- barium gallate (space group #46): r²SCAN+U V/N 15.4 Å^3/atom
- Ni2 S4 Zr1 (space group #65): r2SCAN V/N 17.5 Å^3/atom
- Li1 N2 Sc1 Zn1 (space group #156): r²SCAN+rVV10 V/N 10.1 Å^3/atom
- WO2F2 (space group Pmc21): HSE06+D3 V/N 18.9 Å^3/atom
- rubidium tin iodide (space group #62): r2SCAN V/N 44.9 Å^3/atom [experimental value: volume 41.84 Å³/atom (diffraction)]
- B1 Ru3 Ta1 (space group #221): PBE V/N 13.4 Å^3/atom
- Y3AuAl5 (space group P-62m): r2SCAN V/N 20.9 Å^3/atom
- As1 Fe2 Se3 (space group #12): r2SCAN V/N 16.1 Å^3/atom
- Cu1 Fe1 La2 O6 (space group #148): r²SCAN+U V/N 11.8 Å^3/atom
- bcc mercury: r2SCAN V/N 26.9 Å^3/atom [experimental value: Hg (P21/c): volume 45.13 Å³/atom (diffraction)]
- LiCoNbO4 (space group Imma): r²SCAN+U V/N 11.3 Å^3/atom
- Co5O9 (space group Immm): r2SCAN V/N 9.0 Å^3/atom
- Na1 Nb1 O2 (space group #194): r²SCANh V/N 10.8 Å^3/atom [experimental value: volume 11.01 Å³/atom (diffraction)]
- LiCa2Pd (space group Fm-3m): PBE V/N 24.5 Å^3/atom
- Ga4 S5 Se1 (space group #1): r²SCAN+rVV10 V/N 21.9 Å^3/atom
- Bi2 Li1 Pd1 Sn2 (space group #22): PBE V/N 23.7 Å^3/atom
- LiMnPdSi (space group F-43m): r2SCAN V/N 13.5 Å^3/atom
- Ag2 Li1 Ta1 Te4 (space group #23): r²SCAN+rVV10 V/N 29.0 Å^3/atom
- CsCu3CdF12 (space group R3m): r2SCAN V/N 16.3 Å^3/atom
- ThCr2Si2-type BaPd2As2 (space group I4/mmm): r2SCAN V/N 21.3 Å^3/atom
- Al1 Mg1 N2 Na1 (space group #10): r²SCANh V/N 12.1 Å^3/atom
- lead bromochloride (space group #74): r²SCAN+rVV10 V/N 30.5 Å^3/atom
- zinc fluoride (space group #164): r²SCAN+U+rVV10 V/N 11.8 Å^3/atom [experimental value: ZnF2 (P42/mnm): volume 11.56 Å³/atom (293 K, diffraction)]
- La5Pb3As (space group P63/mcm): r2SCAN V/N 33.4 Å^3/atom